## cubic NbRuFeIn in F-43m
DFT-PBEsol results
bulk modulus: 222 GPa

## tetragonal HfZrCo2Pt2Zn2 in P-4m2
SevenNet-l3i5 (machine-learned potential) results
bulk modulus: 155 GPa

## hexagonal TiSe in P-6m2
DFT-PBEsol results
bulk modulus: 130 GPa

## cubic In2BiSe in Fd-3m
DFT (r2SCAN) results
bulk modulus: 51 GPa

## cubic NaSrGeNbO6 in F-43m
MACE-MPA-0 (machine-learned potential) results
bulk modulus: 173 GPa

## tetragonal LaSnO in P4/nmm
DFT-PBEsol results
bulk modulus: 67 GPa

## monoclinic Sr2YRuO6 in C2/m
SevenNet-0 (machine-learned potential) results
bulk modulus: 136 GPa

## hexagonal Ti6CuGa2 in P-62m
MACE-MPA-0 (machine-learned potential) results
bulk modulus: 111 GPa

## W3Pt in Pm-3n, on the lattice of Nb3Pt
MACE-MPA-0 (machine-learned potential) results
bulk modulus: 142 GPa

## hexagonal LiZr3C2 in P63/mmc
PET-OMat-S (machine-learned potential) results
bulk modulus: 64 GPa

## hexagonal TaCo3B2 in P6/mmm
DFT-PBEsol results
bulk modulus: 306 GPa

## hexagonal LuF3 in P63/m, in the NpF3 lattice
DFT-PBEsol results
bulk modulus: 32 GPa

## InAl4P4As in I-4, on the lattice of GaAl4P4As
DFT-PBEsol results
bulk modulus: 96 GPa

## tetragonal CrTiNbN3 in I4mm
DFT-PBEsol results
remark: not the ground state
bulk modulus: 288 GPa

## trigonal Zr2C in P-3m1
DFT (r2SCAN) results
bulk modulus: 125 GPa

## hexagonal YZn2Ga6 in P6/mmm
PET-OMat-S (machine-learned potential) results
bulk modulus: 53 GPa

## tetragonal MgCdS2 in P-4m2
DFT-PBEsol results
bulk modulus: 60 GPa

## Fe2Pd8Ir in C2/m
MACE-MPA-0 (machine-learned potential) results
bulk modulus: 178 GPa

## cubic ReO3
SG4 results
bulk modulus: 258 GPa
lab value: bulk modulus = 211 GPa (from measured elastic constants)

## tetragonal Ru4CoAl3 in P4/mmm
MACE-MPA-0 (machine-learned potential) results
remark: not the ground state
bulk modulus: 214 GPa

## tetragonal Ag8Ni in I4/mmm
EAM (force field) results
bulk modulus: 112 GPa

## Sr2HgGe in P4/mmm, P4/mmm order with 67% unlike pairs
DFT-PBEsol results
bulk modulus: 38 GPa

## hexagonal Ti3Co2Cu3 in P-62m
MACE-MPA-0 (machine-learned potential) results
bulk modulus: 128 GPa

## Cu2Au3Sb in Cmmm
HSE12s results
bulk modulus: 112 GPa

## cubic SnSiO4 in F-43m
rigid-ion Morse (force field) results
bulk modulus: 97 GPa

## hexagonal SrPdTl in P-62m
hybrid DFT (HSE06) results
bulk modulus: 50 GPa

## Bi6O8Te in R-3
MACE-MPA-0 (machine-learned potential) results
bulk modulus: 30 GPa

## orthorhombic Hf2N2Se in Immm
DFT-PBEsol results
bulk modulus: 137 GPa

## cubic YAuPd4 in F-43m
DFT-PBEsol results
bulk modulus: 159 GPa

## cubic Ge7Si in P-43m
DFT (r2SCAN) results
bulk modulus: 76 GPa

## monoclinic HfWO5 in Pm
PET-OMat-S (machine-learned potential) results
bulk modulus: 150 GPa

## cubic GaSe in Fm-3m
PET-MAD-S 1.6 (machine-learned potential) results
bulk modulus: 64 GPa
lab value: GaSe (P-6m2): bulk modulus = 28.6 GPa (the Reuss average, which is a lower bound, from measured elastic constants)